First-principles data

PET-OMat-S (machine-learned potential) gives intermetallic Co2CuAg (P3m1) a C44 of 38.50 GPa, a Poisson's ratio νH in the Hill approximation of 0.334, a longitudinal acoustic velocity (polycrystalline average) of 4.779 km/s, a speed of sound (shear waves, polycrystal) of 2.385 km/s and a Debye temperature from elastic constants of 339.1 K.
PET-MAD-S 1.6 (machine-learned potential) gives Hf2SeSCl4 (P4/mmm) a C44 of 22.04 GPa.
r²SCAN gives B2 AuZn (Pm-3m) a C44 of 52.37 GPa and a Poisson's ratio νH in the Hill approximation of 0.424. Measurements on it find a C44 of 66.6 GPa (single crystal, 0 K, resonant ultrasound spectroscopy).
PBE predicts that L12 Pt3Sn (Pm-3m) has a C44 of 66.32 GPa, a Poisson's ratio νH in the Hill approximation of 0.362, a longitudinal acoustic velocity (polycrystalline average) of 3.984 km/s, a speed of sound (shear waves, polycrystal) of 1.850 km/s and a Debye temperature from elastic constants of 241.4 K.
PBE predicts that In2PAs (P3m1) has a C44 of 22.62 GPa, a Poisson's ratio νH in the Hill approximation of 0.281, an empirically estimated Vickers hardness of 4.093 GPa, a longitudinal acoustic velocity (polycrystalline average) of 4.234 km/s, a speed of sound (shear waves, polycrystal) of 2.335 km/s and a Debye temperature from elastic constants of 255.1 K.
Stillinger-Weber (force field) predicts that Hg6S5Se (P3m1) has a C44 of 20.89 GPa.
PET-OMat-S (machine-learned potential) predicts that Mn6Ga2CN (P4/mmm) has a C44 of 62.22 GPa, a Poisson's ratio νH in the Hill approximation of 0.290, a longitudinal acoustic velocity (polycrystalline average) of 5.848 km/s, a speed of sound (shear waves, polycrystal) of 3.180 km/s and a Debye temperature from elastic constants of 476.9 K.
SevenNet-l3i5 (machine-learned potential) gives copper indium aluminum sulfide (Cu2InAlS4) (P-3m1) a C44 of 4.35 GPa and a Poisson's ratio νH in the Hill approximation of 0.388.
SevenNet-l3i5 (machine-learned potential) predicts that intermetallic Co2PtNi2 (R3m) has a C44 of 66.61 GPa.
PBEsol predicts that rock-salt TaC (Fm-3m) has a C44 of 180.3 GPa, a Poisson's ratio νH in the Hill approximation of 0.230, a longitudinal acoustic velocity (polycrystalline average) of 6.664 km/s, a speed of sound (shear waves, polycrystal) of 3.945 km/s and a Debye temperature from elastic constants of 585.4 K. As measured, it has a C44 of 190 GPa (B1, single crystal, neutron data), a Poisson's ratio of 0.24 (face centered cubic) and a Debye temperature of 573 K (from elastic constants, per gram-atom of alloy).
PET-MAD-S 1.6 (machine-learned potential) predicts that BaCa2F6 (P-3m1) has a C44 of 36.83 GPa.
PET-MAD-S 1.6 (machine-learned potential) gives tungsten molybdenum nitride (WMo3N4) (P-3m1) a C44 of 166.4 GPa, a Poisson's ratio νH in the Hill approximation of 0.264, a longitudinal acoustic velocity (polycrystalline average) of 6.700 km/s, a speed of sound (shear waves, polycrystal) of 3.796 km/s and a Debye temperature from elastic constants of 583.0 K.
MACE-MPA-0 (machine-learned potential) gives PbZrO2Se (P4/mmm) a C44 of 19.79 GPa and a Poisson's ratio νH in the Hill approximation of 0.305.
PBEsol gives face-centered cubic hafnium a C44 of 68.06 GPa.
MACE-MPA-0+D3(BJ) (machine-learned potential) predicts that magnesium zinc selenide (MgZnSe2) (R3m) has a C44 of 16.63 GPa, a Poisson's ratio νH in the Hill approximation of 0.338, a longitudinal acoustic velocity (polycrystalline average) of 4.462 km/s, a speed of sound (shear waves, polycrystal) of 2.208 km/s and a Debye temperature from elastic constants of 254.3 K.
PET-OMAD-S (machine-learned potential) predicts that intermetallic ReCu (P4/mmm) has a C44 of 123.4 GPa, a Poisson's ratio νH in the Hill approximation of 0.388, a longitudinal acoustic velocity (polycrystalline average) of 4.638 km/s, a speed of sound (shear waves, polycrystal) of 1.988 km/s and a Debye temperature from elastic constants of 283.6 K.
GFN1-xTB (tight binding) predicts that SiSn (P-3m1) has a C44 of 11.01 GPa.
PET-OMAD-S+D3(BJ) (machine-learned potential) predicts that Ga2TeSe (R3m) has a C44 of 14.67 GPa and a Poisson's ratio νH in the Hill approximation of 0.258.
rev-vdW-DF2 predicts that indium nitride (InN) has a C44 of 45.27 GPa, a Poisson's ratio νH in the Hill approximation of 0.321, an empirically estimated Vickers hardness of 7.772 GPa, a longitudinal acoustic velocity (polycrystalline average) of 5.375 km/s, a speed of sound (shear waves, polycrystal) of 2.760 km/s and a Debye temperature from elastic constants of 366.5 K. In experiments on InN (P63mc), the Vickers hardness is 11.2 GPa and the Debye temperature is 660 K (calorimetric, fit over narrow temperature range, heat capacity Debye fit). In experiments on InN (P63mc), the C44 is 55 GPa (film, grazing-incidence inelastic x-ray scattering).
PET-MAD-S 1.6 (machine-learned potential) gives magnesium beryllium zinc telluride (Mg2BeZn3Te6) (P3m1) a C44 of 16.39 GPa.
MACE-MPA-0 (machine-learned potential) predicts that Zr3Ge3N8 (R3) has a C44 of 38.70 GPa, a Poisson's ratio νH in the Hill approximation of 0.321, a longitudinal acoustic velocity (polycrystalline average) of 5.613 km/s, a speed of sound (shear waves, polycrystal) of 2.884 km/s and a Debye temperature from elastic constants of 409.1 K.
PET-OMAD-S (machine-learned potential) gives Ga6PAs4Sb (R3) a C44 of 29.52 GPa.
PBE gives Ga2PSb (P-4m2) a C44 of 44.59 GPa.
PBE predicts that Cu (Fm-3m) has a C44 of 77.73 GPa. When it is measured, the C44 is 75.8 GPa (fcc).
PET-OMat-S (machine-learned potential) predicts that RuCo2NiSi8 (R3m) has a C44 of 52.82 GPa, a Poisson's ratio νH in the Hill approximation of 0.359, a longitudinal acoustic velocity (polycrystalline average) of 6.420 km/s, a speed of sound (shear waves, polycrystal) of 3.013 km/s and a Debye temperature from elastic constants of 423.7 K.
PET-MAD-S 1.6 (machine-learned potential) predicts that TiSi4C5 (R3m) has a C44 of 95.18 GPa, a Poisson's ratio νH in the Hill approximation of 0.220, a longitudinal acoustic velocity (polycrystalline average) of 10.61 km/s, a speed of sound (shear waves, polycrystal) of 6.357 km/s and a Debye temperature from elastic constants of 945.0 K.
MACE-MPA-0 (machine-learned potential) gives intermetallic GdHgAl (P63/mmc) a C44 of 48.21 GPa, a Poisson's ratio νH in the Hill approximation of 0.224, a longitudinal acoustic velocity (polycrystalline average) of 3.609 km/s, a speed of sound (shear waves, polycrystal) of 2.153 km/s and a Debye temperature from elastic constants of 249.2 K.
SevenNet-l3i5 (machine-learned potential) predicts that barium strontium lead oxide (BaSrPb2O6) (P4/mmm) has a C44 of 45.04 GPa, a Poisson's ratio νH in the Hill approximation of 0.276, a longitudinal acoustic velocity (polycrystalline average) of 4.906 km/s, a speed of sound (shear waves, polycrystal) of 2.731 km/s and a Debye temperature from elastic constants of 358.0 K.
GFN1-xTB (tight binding) gives SiGe (P-3m1) a C44 of 29.63 GPa.
PBE predicts that fluorite-type purple plague has a C44 of 49.27 GPa, a Poisson's ratio νH in the Hill approximation of 0.337, a longitudinal acoustic velocity (polycrystalline average) of 4.564 km/s, a speed of sound (shear waves, polycrystal) of 2.261 km/s and a Debye temperature from elastic constants of 285.1 K. Experimentally, it has a Debye temperature of 192 K (from 197Au recoil-free fraction, Mössbauer recoil-free fraction).
r²SCAN predicts that iron (Fe) (Fm-3m) (remark: doubtful) has a C44 of 277.1 GPa, a Poisson's ratio νH in the Hill approximation of 0.251, a longitudinal acoustic velocity (polycrystalline average) of 7.824 km/s, a speed of sound (shear waves, polycrystal) of 4.511 km/s and a Debye temperature from elastic constants of 693.9 K. Measurements on Fe (Im-3m) find a longitudinal speed of sound of 5.85 km/s (polycrystal, 293 K) and a Debye temperature of 477 K (compiled low-temperature limit). Measurements on Fe (phase not stated) find a Poisson's ratio of 0.285 (80 K). Measurements on Fe (α, Im-3m) find a transverse speed of sound of 3.24 km/s (298 K).
MACE-MPA-0 (machine-learned potential) gives Ti3NO3 (R-3m) a C44 of 47.80 GPa.